[DFT (r2SCAN)] HfZrO₄ (space group Cmmm, orthorhombic): calculated smallest direct gap = 4.141 eV
[WC] Au₂BiScSe₄ (space group Amm2, orthorhombic): ΔEf = -0.38 eV atom⁻¹
[hybrid DFT (HSE06)] La₄SnPbO₁₀ (space group P2/m, monoclinic), +1.5% [010] uniaxial strain: conduction-band effective mass = 0.45 m_e
[DFT (PBEsol)] Mn2AlB2 MAB phase (space group Cmmm), -2.4% biaxial strain in the (100) plane: average volume per atom = 8.5 Å^3/atom; vs observed: unstrained Mn2AlB2 (Cmmm): volume = 9.35 Å³/atom (diffraction)